{"compound": "Cd2HgSTe2", "space_group": "Imm2", "system": "(010) surface, 6.7 Å film", "method": "HSE06@PBE", "ionization potential [eV]": 5.64}
{"compound": "rutile SnO2(100)", "system": "11.9 Å thick film", "method": "r2SCAN", "ionization potential [eV]": 8.46, "measured": "SnO2 (P42/mnm): ionisation energy = 8.6 eV"}
{"compound": "GaSb", "system": "slab model of the (110) surface, thickness ≈ 11 Å, Bi substituted for the outermost Sb", "method": "PBE", "ionization potential [eV]": 4.10}
{"compound": "GeBi2Te4", "space_group": "R3m", "system": "sheet, 1 layer", "method": "LDA", "remark": "doubtful", "ionization potential [eV]": 5.53}
{"compound": "MnReS4", "space_group": "No. 2", "system": "two-dimensional crystal, 2 monolayers", "method": "PBE", "remark": "doubtful", "ionization potential [eV]": 5.65}
{"compound": "SnGe2SeTe2(11-20)", "space_group": "No. 156", "system": "8.4 Å thick film", "method": "PBE", "ionization potential [eV]": 4.55}
{"compound": "Ga2AsI", "space_group": "No. 8", "system": "two-dimensional crystal, 1-layer slab", "method": "PBEsol+D3(BJ)", "remark": "doubtful", "ionization potential [eV]": 4.53}
{"compound": "chalcopyrite LiInTe2(110)", "system": "4.6 Å thick film", "method": "HSE06", "ionization potential [eV]": 6.09}
{"compound": "1T-HfSe2", "space_group": "P-3m1", "system": "sheet, 3 layers", "method": "LDA", "ionization potential [eV]": 5.66}
{"compound": "Mg3P2", "space_group": "P-3m1", "system": "(11-20) surface, 8.3 Å film", "method": "vdW-DF-cx", "ionization potential [eV]": 4.22}
{"compound": "La2CdSnO6", "space_group": "P21/c", "system": "(001) surface, 12.0 Å film", "method": "PBE", "ionization potential [eV]": 5.20}
{"compound": "HfZrS4", "space_group": "C2/m", "system": "sheet, 2 layers", "method": "PBE0@PBE", "ionization potential [eV]": 7.23}
{"compound": "Ga5P2As2Sb", "space_group": "Cm", "system": "(010) surface, 8.0 Å film", "method": "PBEsol", "ionization potential [eV]": 5.00}
{"compound": "GaAl2Sb3", "space_group": "P3m1", "system": "(11-20) surface, 8.7 Å film", "method": "HSE06", "ionization potential [eV]": 5.18}
{"compound": "ScInN2", "system": "slab model of the (110) surface, slab thickness ca. 9 Å, Miller indices {100} in the underlying cubic lattice, Y substitution at the outermost Sc positions", "method": "r2SCAN", "ionization potential [eV]": 3.30}
{"compound": "CsRbAu2Se2", "system": "slab model of the (010) surface, film thickness ~11 Å, plane indexed on the ordered lattice, K replacing the outermost Rb atoms", "method": "HSE06@PBE", "ionization potential [eV]": 4.73}
{"compound": "Hf2SnS6", "system": "neutral vacancy on the hafnium sublattice in a sheet, 27 atoms/cell", "method": "PBEsol", "remark": "doubtful", "ionization potential [eV]": 6.45}
{"compound": "Cd2ZnSSe2(010)", "space_group": "No. 8", "system": "8.4 Å thick film", "method": "HSE06@PBE", "ionization potential [eV]": 6.47}
{"compound": "InGaP2(11-20)", "space_group": "No. 156", "system": "6.0 Å thick film", "method": "HSE06@PBE", "ionization potential [eV]": 5.94}
{"compound": "Sc2O3", "system": "slab model of the (0001) surface, thickness: approx. 7 Å", "method": "PBE", "ionization potential [eV]": 8.33}
{"compound": "β-CsCl(001)", "system": "10.4 Å thick film", "method": "LDA", "ionization potential [eV]": 5.91, "measured": "CsCl (Pm-3m): ionisation energy = 7.71 eV (photoelectric threshold)"}
{"compound": "InScSe3(11-20)", "space_group": "No. 194", "system": "6.5 Å thick film", "method": "PBEsol", "ionization potential [eV]": 5.22}
{"compound": "GaAlN2(11-20)", "space_group": "No. 156", "system": "7.8 Å thick film", "method": "HSE06@PBE", "ionization potential [eV]": 6.50}
{"compound": "cubic AlSb(110)", "system": "11.0 Å thick film", "method": "rVV10", "ionization potential [eV]": 4.91, "measured": "ionisation energy = 5.22 eV ((110) face)"}